Compound & Symmetry & System & Theory & Remark & Result & expt. \\
\hline
Cd2Zn3S2Te3 & R3m & - & r²SCAN+SOC & - & computed smallest valence-to-conduction band gap at the same k-point 0.240 eV & - \\
barium magnesium lead sulfide BaMg2Pb3S6 & C2/m, monoclinic & - & r²SCAN & - & hole conductivity effective mass (directional harmonic mean) 0.410 m₀ & - \\
KCaBr3 & Cmcm & -1.5% biaxial strain in the (001) plane & HSE06 & - & average volume per atom 32.5 Å³ per atom & - \\
ordered RuGe0.4Si0.6 & P4/mmm, tetragonal & - & r²SCAN & - & length of lattice vector a 2.947 Å; unit-cell edge length c 14.82 Å; crystallographic density Dx 9.476 g/cm³; mean NN distance 2.543 Å & - \\
Al2Ga2SnAs2Se & C2 & - & r²SCAN0 & - & computed band-gap energy 2.28 eV & - \\
HfZrIn & P4/nmm & -3.6% biaxial strain in the (110) plane & PBEsol & - & density of states within about 0.2 eV of the Fermi energy 0.833 states/eV per atom; strain energy 47.18 meV/atom; average in-plane stress (tensile positive) -10.20 GPa & - \\
ordered Mg0.8Zn0.2S0.8Se0.2 & R3m, rhombohedral & - & PBEsol & without LO-TO splitting & highest optical phonon frequency at Γ 396 1/cm & - \\
niobium ruthenium silicide NbRuSi & P4/nmm, tetragonal & in the NbCoSi lattice & r²SCAN & - & phonon resistivity ρph perpendicular to c at room temperature 18.84 μΩ·cm; phonon-limited electrical resistivity ρc at room temperature 67.08 μΩ·cm; λ 0.508; electronic mean free path at room temperature 4.503 nm & - \\
molybdenum vanadium carbide Mo4V2C3 & P31m, trigonal & - & PBEsol & - & density of states within about 0.2 eV of the Fermi energy 0.485 states/eV per atom; Hill-averaged shear modulus GH 155.6 GPa; aggregate Young's modulus Y (VRH) 391.6 GPa; C11 515.6 GPa; C12 126.9 GPa; C13 167.4 GPa & - \\
BaMg3Se4 & P63/mmc & - & r²SCAN & - & length of lattice vector a 4.038 Å; unit-cell edge length c 26.99 Å; crystallographic density Dx 4.584 g/cm³; mean NN distance 2.828 Å & - \\
intermetallic Ta3Nb4 & I4/mmm, tetragonal & under biaxial strain of -0.75% in the (110) plane & r²SCAN+D3(BJ) & - & density of states within about 0.2 eV of the Fermi energy 1.394 states/eV per atom; strain energy 1.493 meV/atom; average in-plane stress (tensile positive) -1.844 GPa & - \\
ordered Mg0.25Cd0.75S0.75Se0.25 & P3m1, trigonal & at 2 gigapascals & HSE06 & - & volumetric strain -3.262 % & - \\
ordered AgInSe1.5S0.5 & Pm, monoclinic & ε_[010] = +1%, uniaxial & HSE06 & - & strain energy 0.346 meV/atom; uniaxial stress (tension positive) 0.416 GPa & - \\
intermetallic HfPdAgGa & F-43m, cubic & - & r²SCAN & - & crystallographic density Dx 11.42 g/cm³; mean NN distance 2.795 Å; length of lattice vector a 6.455 Å; average Ga-site bond length (8 nearest neighbors) 2.795 Å & - \\
SrMgZnAl2 & Imm2 & - & MS0 & - & density of states within about 0.2 eV of the Fermi energy 0.370 states/eV per atom & - \\
CaGa2O4 (calcium gallate) & P21/m, monoclinic & in the CaAl2O4 lattice & r²SCAN & without LO-TO splitting & highest optical phonon frequency at Γ 804 1/cm & - \\
intermetallic MnCo & Pmma, orthorhombic & under biaxial strain of -0.5% in the (001) plane & HSE06 & - & density of states within about 0.2 eV of the Fermi energy 0.428 states/eV per atom; mean carrier speed at the Fermi energy 5.782 10⁵ m/s; strain energy 1.009 meV/atom; average in-plane stress (tensile positive) -3.497 GPa & - \\
Ba2GeS4 & P21/m, monoclinic & - & PET-OMat-S (machine-learned potential) & - & average volume per atom 28.9 Å³ per atom & Ba2GeS4 (Pnma): volume = 26.92 Å³/atom (diffraction) \\
intermetallic TaRh & P4/mmm, tetragonal & in the TaPt lattice & HSE06 & - & density of states within about 0.2 eV of the Fermi energy 0.604 states/eV per atom; mean carrier speed at the Fermi energy 8.629 10⁵ m/s & - \\
ordered MgSb0.25As1.75 & P1, triclinic & - & WC & doubtful & hole conductivity effective mass (directional harmonic mean) 0.529 m₀ & - \\
AgLiHgSiSe4 & I-4, tetragonal & - & HSE06 & - & average volume per atom 25.0 Å³ per atom & - \\
intermetallic MnNi5 & Cmmm, orthorhombic & - & MACE-MPA-0 (machine-learned potential) & - & heat of formation -0.07 eV/atom & - \\
2H-copper aluminum oxide & - & at 4 gigapascals & PBEsol & - & average volume per atom 9.7 Å³ per atom & CuAlO2 (P63/mmc) at ambient pressure: volume = 9.99 Å³/atom (diffraction) \\
B2NP & Pmn21, orthorhombic & - & PET-OMat-S (machine-learned potential) & - & lowest optical phonon frequency at Γ (imaginary shown as negative) 236.0 1/cm; mean phonon thermal conductivity κph at a temperature of 300 K 66.14 W/mK; mean κ_lat of the monoisotopic crystal at room temperature 70.00 W/mK & - \\